Simulation summary

## rock-salt ZrN (Fm-3m), +1% uniaxial strain along [111]
DFT-PBEsol results
cell volume per atom: 12 A^3/atom
experiment: unstrained ZrN (Fm-3m): volume = 11.99 Å³/atom (diffraction)

## Hf3Zr3TiN7 (I4mm)
PET-MAD-S 1.6 (machine-learned potential) results
formation energy from the elements: -1.9 eV atom⁻¹

## w-AlN, uniaxial [11-20] strain of -3%
SevenNet-l3i5 (machine-learned potential) results
total energy per atom referenced to zero strain: 9.584 meV per atom
applied uniaxial stress (σ > 0 for tension): -9.830 GPa

## Al3InZn2O8 (No. 8), -3% (100) biaxial strain
DFT-PBE results
cell volume per atom: 10 A^3/atom

## rock-salt ZnSe
SCAN results
remark: doubtful
DOS within ~0.2 eV of EF: 0.200 states/eV per atom

## GaBNP (No. 156)
DFT (LDA) results
DOS within ~0.2 eV of EF: 0.167 states/eV per atom
mean Fermi speed: 11.56 10⁵ m/s

## BiMg (No. 187), +2% (0001) biaxial strain
DFT (LDA) results
lowest Γ-point phonon frequency excluding acoustic modes (imaginary reported as negative): 127.8 cm^-1

## ordered CoGe0.25Si0.75 (No. 146), +1% (0001) biaxial strain
GFN1-xTB (tight binding) results
cell volume per atom: 12 A^3/atom

## Nb2MgO6 (No. 136), biaxially strained by -1.5% in the (001) plane, cell otherwise fixed
DFT-PBEsol results
direction-averaged hole mass mh (harmonic mean): 1.811 m0
total energy per atom referenced to zero strain: 7.040 meV per atom
mean in-plane stress σ∥ (positive = tensile): -6.316 GPa

## GaAlCu2O4 (No. 164)
PBE+U results
calculated VBM–CBM gap: 1.7 eV
experiment: CuAl0.5Ga0.5O2 (alloy, R-3m): band gap = 2.84 eV (optical absorption)

## NbZrN2 (No. 156), +2.25% shear, axes [1-100] and [0001]
DFT-PBE results
calculated VBM–CBM gap: 0.0 eV

## Ge2C (No. 156)
DFT-r2SCAN results
cell volume per atom: 15 A^3/atom

## Mg3P2 (No. 224)
DFT (LDA) results
formation energy from the elements: -0.4 eV atom⁻¹
experiment: Mg3P2 (Ia-3): formation enthalpy = -464.42 kJ/mol (298 K)

## ordered Si0.5Sn0.5 (No. 69), -3.6% (010) biaxial strain
PET-OMat-S (machine-learned potential) results
total energy per atom referenced to zero strain: 24.62 meV per atom
mean in-plane stress σ∥ (positive = tensile): -3.853 GPa

## Cu2InAlO4 (C2/m), -1% biaxial strain in the (010) plane
DFT-PBEsol results
cell volume per atom: 12 A^3/atom

## TaNb4C5 (R-3m), +3% biaxial strain in the (0001) plane
LDA (VWN) results
remark: doubtful: the k-mesh, or the interpolation on it, may be too coarse
DOS within ~0.2 eV of EF: 0.414 states/eV per atom

## FeOCl (P2/c), -0.5% uniaxial strain along [100]
rev-vdW-DF2 results
longest Cl bond length in the first coordination shell: 2.345 Å
average lateral strain: 0.164 %

## Sn2AuCu2Ni (No. 107), at the lattice parameters of AgCu2AuSn2
LAK results
calculated VBM–CBM gap: 0.0 eV

## rhombohedral GeSe (R3m)
HSE06@PBE results
calculated VBM–CBM gap: 0.4 eV
experiment: GeSe (Pnma): band gap = 1.0 eV (single crystal, optical absorption)

## CSi7 (No. 6)
PET-OMAD-S (machine-learned potential) results
GH: 59.27 GPa
Hill-averaged Young's modulus: 148.9 GPa
Voigt-Reuss-Hill Poisson ratio ν_VRH: 0.256
estimated Vickers hardness (empirical correlation): 8.950 GPa
polycrystalline longitudinal sound velocity: 8.463 km/s
polycrystalline shear wave velocity: 4.846 km/s

## 2H-ScCuO2 (P63/mmc), +2.4% biaxial strain in the (10-10) plane
DFT-PBE results
cell volume per atom: 13 A^3/atom
experiment: unstrained ScCuO2 (P63/mmc): volume = 12.77 Å³/atom (50 K, diffraction)

## Y2ScAlN4 (R3m)
DFT-PBEsol results
length of lattice vector a: 3.250 Å
lattice parameter c: 31.52 Å
calculated density: 5.284 g/cc
mean distance to the closest neighbouring atom: 2.268 Å

## Co6Tm2Ge3 (No. 189)
DFT-PBE results
formation energy from the elements: -0.3 eV atom⁻¹

## ReMo2WS8 (No. 156), -1% (0001) biaxial strain
PBE+D3(BJ) results
cell volume per atom: 17 A^3/atom